Simulation summary

When a sheet of GeSSe [P3m1] (4 layers) is calculated with revPBE+D3(BJ) (remark: doubtful), the WF is 6.1 eV.
When the (001) face of orthorhombic Al2Ti [Cmcm, No. 63] (3.8 Å slab) is calculated with PBEsol, the average nearest-neighbor distance is 2.688 angstrom, the vertical distance between the film's topmost and bottommost nuclei is 1.885 angstrom and the shortest interatomic distance is 2.678 angstrom.
We ran PET-MAD-S 1.6 (machine-learned potential) on orthorhombic Zn4SeS2Te [Amm2, No. 38] and found that its volume is 23 Å3/atom.
We ran PBEsol on monoclinic Co5Ru [C2/m, No. 12] and found that its volume is 11 Å3/atom.
We ran BLYP on the point defect Pd_{Co} in fluorite-type cobalt disilicide [Fm-3m, No. 225] (1 of 8 replaced) and found that its average DOS within approximately ±0.4 eV of the Fermi level is 0.308 states/eV per atom.
When MgZn5O6 [P3m1] is calculated with PBE, the heat of formation is -1.6 eV atom⁻¹.
We ran PBEsol on the (111) face of ferrite (elemental iron) (6.5 Å slab) and found that its calculated energy band gap is 0.0 eV. Experiment gives bulk Fe (Im-3m) a band gap of 0 eV (a metal, no gap).
We ran PBEsol on the point defect V_{F}^{0} (site 3 of 3) in orthorhombic FeMg3F8 [Cmmm, No. 65] (24-atom simulation cell) and found that its total magnetic moment per cell is 7 Bohr magnetons and its largest atomic spin magnetic moment is 3.566 Bohr magnetons.
When the (010) surface of Sb4Se3Te3 [C2/m] (8.3 Å film) is calculated with PBE, the VBM depth below vacuum is 4.8 eV.
We ran MACE-MPA-0 (machine-learned potential) on the (100) face of tetragonal Lu2Si3N4O3 [P-42_1m, No. 113] (3.8 Å slab) and found that its surface energy γ is 1.7 J/m².
When the (001) surface of monoclinic HfO2 [P21/c] (5.2 Å film) is calculated with PBEsol, the average nearest-neighbor distance is 1.970 angstrom, the vertical distance between the film's topmost and bottommost nuclei is 4.439 angstrom and the shortest interatomic distance is 1.960 angstrom.
We ran PBEsol on the point defect V_{O}^{0} (site 1 of 3) in orthorhombic GeTi3O8 [Immm, No. 71] (36-atom simulation cell) and found that its avg. 1NN radial relaxation around the defect (+ outward, − inward) is 0.304 angstrom and its largest host-atom relaxation distance is 0.324 angstrom.
We ran AM05 on the point defect P_{C} in rhombohedral TaTiC2 [R-3m, No. 166] (1 of 14 replaced) and found that its average DOS within approximately ±0.4 eV of the Fermi level is 0.311 states/eV per atom.
We ran PBEsol+D3(BJ) on a two-dimensional (2D) nanosheet of trigonal BeCl2 (beryllium dichloride) [P-3m1, No. 164] (number of layers: 2) and found that its electron affinity is 1.7 eV.
When orthorhombic Ti3HfSi8 [Amm2, No. 38] is calculated with r²SCAN+rVV10, the average DOS within approximately ±0.4 eV of the Fermi level is 0.261 states/eV per atom.
We ran PBEsol on the (110) surface of RuIrGaAl [P4mm] (8.5 Å film) and found that its average DOS within approximately ±0.2 eV of the Fermi level is 0.755 states/eV per atom.
We ran PBEsol on the point defect Mo_{Se}^{0} (site 3 of 3) in trigonal Mo4SSe3Te4 [P3m1, No. 156] (pure-element reservoirs, 48-atom supercell) (remark: doubtful: it includes the strain energy of another functional's geometry) and found that its defect formation enthalpy ΔHf is 5.2 eV.
We ran vdW-DF-cx on the (10-10) face of hexagonal PdTiGe [P-62m, No. 189] (3.8 Å slab) and found that its WF is 4.5 eV.
When Ge2Bi3SbTe8 [Pm] is calculated with r²SCAN+rVV10, the directionally averaged hole effective mass (harmonic mean) is 0.082 m_0.
We ran HSE06 on CdTe (cadmium(II) telluride) and found that its calculated minimum vertical band gap is 1.364 eV. Experiment gives it a band gap of 1.44 eV.
When the point defect Bi_{Pb} (site 1 of 2) in monoclinic Pb6SeS5 [C2/m, No. 12] (Bi doping level: 16.7%) is calculated with PBE (remark: doubtful), the unit-cell parameter a is 7.362 angstrom and the unit-cell edge length c is 7.489 angstrom.
We ran optB86b-vdW on trigonal Ga2NAs [P3m1, No. 156] and found that its average DOS within approximately ±0.2 eV of the Fermi level is 0.140 states/eV per atom.
We ran r2SCAN on orthorhombic NiPtSi2 [Pmn2_1, No. 31] and found that its average DOS within approximately ±0.4 eV of the Fermi level is 0.251 states/eV per atom.
When the (100) face of tetragonal Pd2LaGe2 [I4/mmm, No. 139] (8.7 Å slab) is calculated with r²SCAN+rVV10, the WF is 4.1 eV.